Computed values

Crystal & Symmetry & experiment & Method & Remark & Result \\
\hline
L10 FePt & P4/mmm, #123 & net moment = 1.7 μB/atom & r2SCAN0 & in its own antiferromagnetic order & net magnetic moment 0.00 μB per atom \\
MgAl2O4 spinel & Fd-3m, #227 & static permittivity = 8.3 (spinel, ceramic, at 9.3 GHz) & HSEsol & - & static dielectric constant 7.8 \\
antifluorite Na2Te & - & a = 7.31 Å (fluorite, X-ray diffraction) & optB88-vdW & - & lattice constant a 7.277 Å \\
langasite-type Ca3Ga3TaSi2O14 & - & - & r2SCANh & of the electrons alone, at long wavelengths & refractive index 1.78; birefringence 0.0613 \\